Computed values

compound  space group  system  measured  method  remark  result
lithium germanide (Li$_{3}$Ge)  Fm-3m  -  -  GGA-PBEsol  -  density ρ 2.657 g/cm3
tantalum manganese antimonide (TaMnSb)  Pnma  -  -  GGA-PBE  -  total magnetic moment per atom 0.00 μ_B/atom
HfZr2O6  C2  +2.4% uniaxial strain along [100], other dimensions held  -  PBE0@PBE  doubtful: the pseudopotential, basis or grid may have caused an error  computed electronic band gap 6.85 eV
alpha-cristobalite-like CO$_{2}$  -  -  CO2 (cubic, Pa-3): density 1.56 g/cm³ (194 K)  GGA-PBEsol  -  density ρ 3.226 g/cm3; ⟨d$_{NN}$⟩ 1.372 angstrom; cell parameter a 4.029 angstrom; c-axis length 5.582 angstrom; average of the 4 shortest interatomic distances from the C site 1.396 angstrom
Zn$_{2}$AsH  P4/mmm  -  -  GGA-PBEsol  -  elastic stiffness coefficient c$_{13}$ 57.78 GPa; elastic stiffness coefficient c$_{33}$ 140.0 GPa; elastic stiffness coefficient c$_{44}$ 29.91 GPa; ν (Hill average) 0.356; longitudinal sound speed in the polycrystalline material 4.421 km/s; polycrystalline transverse sound velocity 2.088 km/s
HfZr$_{2}$S$_{3}$Se$_{3}$  P3m1  -  -  LDA (VWN)  -  electron effective mass m* 0.54 mₑ
CaFeO2  P4/mmm  on the lattice of CaCuO2  -  PET-OMat-S (machine-learned potential)  -  elastic stiffness coefficient c$_{44}$ 37.67 GPa; ν (Hill average) 0.266; longitudinal sound speed in the polycrystalline material 6.760 km/s; polycrystalline transverse sound velocity 3.815 km/s; θ$_{D}$ from elastic constants 551.7 K
GeSi9C4  Cm  +0.5% biaxial strain in the (100) plane  -  PET-MAD-S 1.6 (machine-learned potential)  -  V/N 14.1 Å^3/atom
beta-InSe  P63/mmc  at 2 GPa  InSe (P63/mmc) at ambient pressure: highest zone-centre phonon 227 cm⁻¹ (micro-Raman at room temperature)  PBE+D4  without LO-TO splitting  highest Γ-point phonon frequency 238 1/cm
tungsten titanium oxide (WTiO$_{4}$)  I-4m2  -2% biaxial strain in the (001) plane  -  PET-MAD-S 1.6 (machine-learned potential)  without LO-TO splitting  highest Γ-point phonon frequency 719 1/cm
CdSSe$_{4}$  Pmn2$_{1}$  -  -  GGA-PBEsol  -  density ρ 3.904 g/cm3; ⟨d$_{NN}$⟩ 2.354 angstrom; cell parameter a 7.586 angstrom; b 7.407 angstrom; c-axis length 6.970 angstrom; mean distance between the Se site and its first-shell neighbors 2.327 angstrom
scandium vanadium aluminum carbide (ScVAlC)  P-6m2  -  -  PET-OMat-S (machine-learned potential)  -  elastic stiffness coefficient c$_{44}$ 73.48 GPa
In$_{2}$PSb  P3m1  +0.5% uniaxial strain along [0001]  -  GGA-PBE  -  V/N 31.4 Å^3/atom
W$_{2}$SSe$_{3}$  -  ultrathin sheet  -  HSE06@PBE  -  computed electronic band gap 2.06 eV
rubidium yttrium copper sulfide (RbY$_{2}$CuS$_{4}$)  Cmcm  on the lattice of KY2CuS4  -  r²SCANh  -  computed minimum direct energy gap 1.890 eV
TaWAl  P-6m2  -  -  PW91  -  V/N 17.0 Å^3/atom
Pt-Cu-Al compound PtCu$_{3}$Al$_{4}$  P4/mmm  -  -  LAK  -  mean density of states in a window of roughly ±0.2 eV centred on E$_{F}$ 0.248 states/eV per atom
indium antimonide (InSb)  -  -2% uniaxial strain along [001]  unstrained InSb (F-43m): band gap 0.17 eV (298 K)  GGA-PBE  -  computed electronic band gap 0.00 eV
scandium tantalum oxide (ScTaO$_{4}$)  Cmc2$_{1}$  at 15 GPa  -  r2SCAN meta-GGA  -  V/N 11.4 Å^3/atom
zirconium silicide (ZrSi)  Cmmm  on the lattice of TiSi  -  GGA-PBE  -  mean density of states in a window of roughly ±0.2 eV centred on E$_{F}$ 0.343 states/eV per atom
Al$_{2}$B$_{3}$N$_{2}$P$_{3}$  Cm  +3% uniaxial strain along [010], other dimensions held  -  DFT-LDA  -  ⟨d$_{NN}$⟩ 1.774 angstrom; minimum first-shell distance around N 1.497 angstrom; longest N bond length in the first coordination shell 1.922 angstrom
sodium titanium sulfide (NaTiS$_{2}$)  R-3m  -  -  PET-OMat-S (machine-learned potential)  without LO-TO splitting  highest Γ-point phonon frequency 356 1/cm
SnGe$_{2}$Te$_{3}$  Cm  -  -  PET-OMAD-S (machine-learned potential)  -  V/N 27.6 Å^3/atom
RuGe  P63/mmc  started as NiAs type  -  r2SCAN meta-GGA  doubtful  average Fermi velocity 2.012 10⁵ m/s